Simulation summary

According to PBE+D3(BJ), BPS4 (space group I222) has a calculated band-gap energy of 1.86 eV. Experiment gives BPS4 (alloy, Ibam) a band gap of 3.3 eV (UV-vis-NIR spectroscopy).

At the WC level, ordered Ge0.25Si0.75 (space group No. 10) ((100) plane strained biaxially by -2.4%) (remark: doubtful: the gap is so narrow that the bands may be crossed or inverted) shows a calculated band-gap energy of 0.04 eV.

At the DFT-PBE level, Cr4MoN5 (space group No. 166) shows a calculated band-gap energy of 0.00 eV.

At the WC level, Zn5S3SeTe (space group No. 44) ((001) plane strained biaxially by -1%) shows a calculated band-gap energy of 1.14 eV.

At the DFT-PBEsol level, Li3LaBi2 (space group No. 164) ((0001) plane strained biaxially by +2%) (remark: doubtful: the gap is so narrow that the bands may be crossed or inverted) shows a calculated band-gap energy of 0.10 eV.

At the DFT (LDA) level, HfZrGe2O8 (space group No. 3) (at the lattice parameters of HfZrTi2O8) shows a calculated band-gap energy of 2.94 eV.

According to rSCAN, PdPtGe2 (space group No. 31) has a calculated band-gap energy of 0.00 eV.

According to HSE03, TaCr2MoCN3 (space group No. 156) has a calculated band-gap energy of 0.00 eV.

According to DFT-PBEsol, MgCu2Se2 (space group No. 115) (ε = +1% along [100], all other strain components zero) has a calculated band-gap energy of 0.00 eV.

According to DFT-PBE, NbCr2Si6 (space group No. 21) ((001) plane strained biaxially by -1%) has a calculated band-gap energy of 0.00 eV.

According to GW (G0W0@PBEsol), Mg2ZnO3 (space group No. 139) has a calculated band-gap energy of 4.38 eV.

According to DFT-PBEsol, Ir2PtNiSi4 (space group No. 6) ((001) plane strained biaxially by -3%) has a calculated band-gap energy of 0.00 eV.

At the PBE0@PBE level, Ba2InSbSe5 (space group Cmc21) (+2.25% uniaxial strain along [001], other dimensions held) shows a calculated band-gap energy of 2.07 eV. When unstrained Ba2InSbSe5 (Cmc21) is measured, the band gap is 1.92 eV (powder).

According to GW (G0W0@PBE), CsCl-type potassium bromide (8 GPa) (remark: doubtful: the step to a band edge, which was taken from another method's bands, may not hold here) has a calculated band-gap energy of 7.48 eV. In experiments on KBr (rock salt, Fm-3m) at ambient pressure, the band gap is 7.4 eV (mostly low-temperature values).

At the WC level, ordered Hf0.75Zr0.25O2 (space group No. 38) shows a calculated band-gap energy of 4.34 eV.

According to DFT-PBE, CoNi3Al4 (space group No. 123) has a calculated band-gap energy of 0.00 eV.